GGA-PBEsol predicts that magnesium cadmium zinc oxide (Mg2CdZn2O5) (space group Imm2) has an electron effective mass m* of 0.21 m_e.

GGA-PBE predicts that potassium yttrium sulfide (KYS2) (space group R-3m) (biaxially strained by -1.5% in the (0001) plane) has a cell parameter a of 3.992 Å, a length of lattice vector c of 22.29 Å, a theoretical density of 3.112 g/cm³, an average distance from each atom to its closest neighbor of 2.863 Å, a shortest S–neighbor distance in the first coordination shell of 2.754 Å and a d_max from S to its first coordination shell of 2.754 Å. As measured, unstrained KYS2 (R-3m) has a = 4.022, c = 21.884 Å (293 K, diffraction).